Task: estimate the PBE0@PBE result for HfPtS2Se2 (space group P3m1).
Answer: theoretical band gap 1.64 eV

Task: estimate the DFT (PBEsol) result for tetragonal Bi3Au (space group P4/mmm, #123) (at a pressure of 4 GPa).
Answer: theoretical band gap 0.00 eV

Task: estimate the HSEsol result for rhombohedral HfZr4O10 (space group R-3m, #166) (under biaxial strain of +1% in the (0001) plane).
Answer: theoretical band gap 4.98 eV

Experimentally, unstrained NiB (Cmcm) has a band gap of 0 eV (metallic, no gap).
Task: estimate the DFT (PBEsol) result for hexagonal NiB (nickel monoboride) (space group P63/mmc, #194) (under biaxial strain of +1% in the (0001) plane).
Answer: theoretical band gap 0.00 eV

Task: estimate the PBE+D3(BJ) result for GaAlN2 (space group P3m1) (+1% biaxial strain in the (0001) plane, other dimensions held).
Answer: theoretical band gap 2.80 eV

Q: What does PBE+D3(BJ) give for trigonal ReTaS3Se (space group P3m1, #156)?
A: The theoretical band gap is 0.00 eV.

Q: What does DFT (PBE) give for orthorhombic Al4VNbSc2Sb4 (space group C222, #21) (biaxially strained by +1.6% in the (010) plane, cell otherwise fixed)?
A: The theoretical band gap is 0.00 eV.

When AlGaO3 (alloy, R-3c) is measured, the band gap is 6.45 eV (film, XPS energy-loss onset).
Task: estimate the DFT (PBEsol) result for monoclinic AlGaO3 (space group Cm, #8) (biaxially strained by -2.4% in the (100) plane, cell otherwise fixed).
Answer: theoretical band gap 3.58 eV